{"compound": "Rb3Nb2S11", "space_group": "P21/c", "experimental value": "volume 27.43 Å³/atom (diffraction)", "method": "HSEsol", "mean atomic volume [Å3/atom]": 27}
{"compound": "BaFePdAs2", "space_group": "P3m1", "method": "r²SCAN", "mean atomic volume [Å3/atom]": 23}
{"compound": "Sr2GaRu2VO10", "space_group": "#1", "method": "r²SCAN", "mean atomic volume [Å3/atom]": 13}
{"compound": "YCrNbO6", "space_group": "#7", "method": "r²SCAN+U", "mean atomic volume [Å3/atom]": 11}
{"compound": "MnFe3O2(PO4)2", "space_group": "C2", "method": "r²SCAN+U", "mean atomic volume [Å3/atom]": 11}
{"compound": "PtSeO3", "space_group": "#11", "method": "r²SCAN+rVV10", "mean atomic volume [Å3/atom]": 15}
{"compound": "Ta2NbO8", "space_group": "#3", "method": "r²SCAN", "mean atomic volume [Å3/atom]": 13}
{"compound": "Y2NiSnSe6", "space_group": "#14", "method": "r²SCAN+rVV10", "mean atomic volume [Å3/atom]": 23}